formula; symmetry; system; functional; remark; top zone-centre optical mode [cm^-1]; measured
wurtzite InP; -; +2% biaxial strain in the (0001) plane; GFN1-xTB (tight binding); without LO-TO splitting; 326; unstrained InP (zinc blende (B3), F-43m): highest zone-centre phonon 306.9 cm⁻¹ (confocal micro-Raman)
As3N5; Imm2; -; PET-OMat-S (machine-learned potential); without LO-TO splitting; 918; -
hexagonal AgCl; P63mc, #186; -; GGA-PBEsol; without LO-TO splitting; 211; AgCl (Fm-3m): highest zone-centre phonon 119 cm⁻¹ (25 K, far-infrared reflection)
orthorhombic tridymite (SiO2); C2221; +0.8% uniaxial strain along [100]; GGA-PBE; without LO-TO splitting; 1215; unstrained SiO2 (P42/mnm): highest zone-centre phonon 966.2 cm⁻¹ (Raman)